First-principles data

* Bi12SnO20 (I23, cubic): DD-RSH-CAM with spin-orbit coupling calculated bandgap energy 3.9 eV; vs measured: band gap = 2.86 eV (powder, 295 K, diffuse reflectance)
* cassiterite (SnO2), start: HSE06: GW (G0W0@HSE06) calculated bandgap energy 3.9 eV; vs measured: band gap = 3.6 eV (tetragonal)
* Ca4Al2Sb2Se3 (P6_3/mmc, hexagonal): DFT-HSE06 calculated bandgap energy 1.3 eV
* calcium ferrite-type SrIn2O4: r²SCANh calculated bandgap energy 3.4 eV; vs measured: band gap = 3.6 eV (tunnel structure)
* CsRbBa2Hf2Ta2O12 (P-4m2, tetragonal): DFT-HSE06 calculated bandgap energy 4.3 eV
* 2H-CuAlO2 (P6_3/mmc, hexagonal): DFT-HSE06 calculated bandgap energy 3.5 eV
* YZrRe4 (P6_3mc, hexagonal): DFT-r2SCAN calculated bandgap energy 0.0 eV
* Ga2AlTe3 (C2/m, monoclinic): DFT-HSE06 calculated bandgap energy 1.9 eV